Experimentally, Mo2N (I41/amd) has a formation enthalpy of -69.61 kJ/mol (powder, 298 K, combustion calorimetry). DFT (r2SCAN) gives dimolybdenum nitride (I41/amd) a formation energy per atom of -0.32 eV/atom. DFT (r2SCAN) gives the (110) surface of Mg17Si12 (I-43m) a work function φ of 3.70 eV. r2SCAN+D4 predicts that Si2Te (Cmcm) has an incompressibility of 35 GPa. DFT (r2SCAN) gives Ti5Ge4N3 (R-3m) an incompressibility of 167 GPa. hybrid DFT (HSE06) gives Cu2SiTe3 (Cc) a formation energy per atom of -0.20 eV/atom. DFT (r2SCAN) gives CuZn2AlTe4 (I-42m) an incompressibility of 53 GPa. r2SCAN+U predicts that CoGe4O10 (P42/mnm) has a modulus of rigidity (G) of 140 GPa and a Young's modulus of 354 GPa. DFT-PBEsol predicts that the neutral tin vacancy in Sm4RhSn4 (C2/m) (at the Sn-rich extreme) has an energy of formation of 2.49 eV. r2SCAN+rVV10 predicts that HfZrSe4 (P-3m1) has an incompressibility of 35 GPa. r2SCAN+rVV10 gives Ge5O(AsO4)6 (R-3) a conduction-band effective mass of 0.49 mₑ. Experimentally, Bi3O4Cl (C2/c) has a volume of 18.66 Å³/atom (293 K, diffraction). DFT (r2SCAN) predicts that Bi3O4Cl (I23) has a volume of 19.0 Å^3/atom. DD-r2SCANH with spin-orbit coupling predicts that Sr2C3 (C2/m) has a calculated Eg of 1.93 eV. DFT (r2SCAN) gives YHf2Au7 (Pmmn) a volume of 19.2 Å^3/atom. HSE06, as a correction to r2SCAN predicts that the (100) surface of GdTaO4 (P21/c) (remark: about 1.4 eV more on a face of like energy) has a depth of the HSE06 conduction band minimum below the vacuum level of 1.32 eV and an ionization potential from the HSE06 hybrid functional of 6.60 eV. DFT (r2SCAN) predicts that LiMg4Be6AlH24 (Cm) has a calculated Eg of 4.86 eV. G0W0@r2SCAN gives NaInGe2N4 (Pc) (against: water) a calculated Eg^QP (G₀W₀) of 2.83 eV. r2SCAN+rVV10 predicts that Cs12Ag6BiTa5Te24 (F222) has a formation energy with respect to competing phases of 29 meV per atom. DFT (r2SCAN) predicts that NiPt3Si4 (Pm) has an incompressibility of 188 GPa. DD-RSH-CAM with spin-orbit coupling predicts that Li4Sr4Ga3AlN8 (P1) has a calculated Eg of 3.74 eV. DFT (r2SCAN) predicts that BaZn2(AsO4)2 (C2/c) has a formation energy per atom of -1.87 eV/atom. Experiment gives Ca2Al2SiO7 (P-421m) a volume of 12.57 Å³/atom (diffraction). DFT (r2SCAN) predicts that C2AS (Cc) has a volume of 12.8 Å^3/atom. As measured, LiTiO2 (Fm-3m) has a density of 3.8 g/cm³ (powder, cubic, disordered Li and Ti). DFT (r2SCAN) predicts that LiTiO2 (I41/amd) has a ρ of 4.18 g/cm³, a formation energy with respect to competing phases of -18 meV per atom, a cohesive energy of the solid of 5.86 eV/atom and a total density of states (TDOS) at EF of 0.26 per eV per atom. DFT (r2SCAN) gives the (201) face of Lu2InSi2 (P4/mbm) a specific surface energy of 1.03 J/m^2. DFT (r2SCAN) predicts that Zr3MoN6 (Ia-3) has a ρ of 6.05 g/cm³, a formation energy with respect to competing phases of 88 meV per atom and a cohesive energy of the solid of 6.45 eV/atom.